Crystal; Symmetry; Case; Theory; Remark; Result; experiment
cubic Ru2NbTi; #225; -; DFT (PBEsol); -; mean Fermi velocity 3.422 10⁵ m/s; -
rhombohedral In2Y3N5; #166; Cd-on-In substitution (Cd_In), on 1 of 6 sublattice sites; SevenNet-l3i5 (machine-learned potential); -; substitution energy 0.7 eV; -
rhombohedral FeBi2ScO6; #146; -; r2SCAN meta-GGA; -; largest spin moment on one atom 4.091 μB; -
trigonal AlInCu2O4; #164; (10-10) slab, 8.0 Å thin film; MACE-MPA-0 (machine-learned potential); -; surface energy 0.5 J/m2; -
trigonal Sn3SiGe4; #156; neutral Sn self-interstitial (Sn_i), relative to the pure elements, supercell of 32 atoms; DFT-LDA; -; formation energy 1.6 eV; -
orthorhombic TiHf7C4N4; #25; neutral C vacancy defect (Vac_C) (next to 4 Hf and 2 Ti), relative to the pure elements, supercell of 32 atoms; DFT (PBE); -; formation energy 1.9 eV; -
hexagonal VTaN2; #187; (11-20) slab, 4.3 Å thin film; DFT (PBEsol); doubtful: it includes the strain energy of another functional's geometry; surface energy 3.5 J/m2; -
trigonal GeBi4Te7; #164; neutral Te vacancy defect (Vac_Te) (site 4 of 4), relative to the pure elements, supercell of 36 atoms; r2SCAN meta-GGA; doubtful: it includes the strain energy of another functional's geometry; formation energy 1.9 eV; -
4H-NbSe2; P-6m2; sheet, 4 layers; r2SCAN+D3(BJ); -; density of states within about 0.2 eV of the Fermi level 0.899 states/eV per atom; -
Cs2Pb2Cl3IBr2; Pmm2; -; PBE0; -; calculated band gap 3.1 eV; -
Ga2PBi; R3m; (11-20) surface, 8.4 Å film; AM05; -; calculated smallest direct gap 0.827 eV; -
orthorhombic GaCuCoAs; #31; (010) slab, 11.5 Å thin film; RPBE; -; work function 4.3 eV; -
monoclinic Al2GaInSb4; #6; -; DFT-LDA; doubtful: the gap is so narrow that the bands may be inverted; hole mass (harmonic mean over directions) 0.088 m_e; -
Zr3WTiC5; R3m; -; r2SCAN+SOC; doubtful: it includes the strain energy of another functional's geometry; formation energy -0.8 eV/atom; -
orthorhombic AlGa2As2Sb; #44; -; DFT (PBE); -; "lattice constant a 4.183 Å; lattice constant b 4.190 Å; lattice constant c 17.70 Å"; -
orthorhombic NiPd2Co; #47; (110) slab, 8.5 Å thin film; DFT (PBEsol); -; net magnetic moment 0.9 μB/atom; -
tetragonal SnGeSe4; #82; In-on-Sn substitution (In_Sn), on 1 of 5 sublattice sites; DFT (PBE); -; "lattice constant a 6.092 Å; lattice constant c 10.17 Å; mean distance from the doped site to its 4 nearest neighbours 2.636 Å; change in volume per atom -1.774 %"; -
orthorhombic AlScN2; #33; -; DFT (PBEsol); -; volume 12 Å³/atom; -
SrCaPd2In; Cc; -; DFT (PBEsol); -; calculated band gap 0.0 eV; -
wurtzite ZnS; #186; (10-10) slab, 16.4 Å thin film; DFT (PBEsol); -; "mean distance to the nearest neighbour 2.285 Å; distance between the film's outermost nuclei 14.55 Å; shortest distance between two atoms 2.197 Å"; -
trigonal Ge3Si2C; #156; -; GFN1-xTB (tight binding); -; density of states within about 0.4 eV of the Fermi level 0.095 states/eV per atom; -
β-MnO2; #136; (001) slab, 7.1 Å thin film; DFT (PBEsol); not the ground state; work function 5.6 eV; MnO2 (β, P42/mnm): work function = 5.38 eV (pyrolytic, n-type, high vacuum after heat treatment)
monoclinic ZrO2; -; neutral O vacancy defect (Vac_O) (3-fold site), 24-atom simulation cell; DFT (PBEsol); -; "calculated widest gap near the Fermi level 2.901 eV; calculated gap between filled and empty levels 0.523 eV"; undoped ZrO2 (P21/c): band gap = 5.5 eV
AlAs; -; (110) slab, 6.0 Å thin film; r2SCAN meta-GGA; -; ionization energy 5.6 eV; AlAs (F-43m): ionisation energy = 6 eV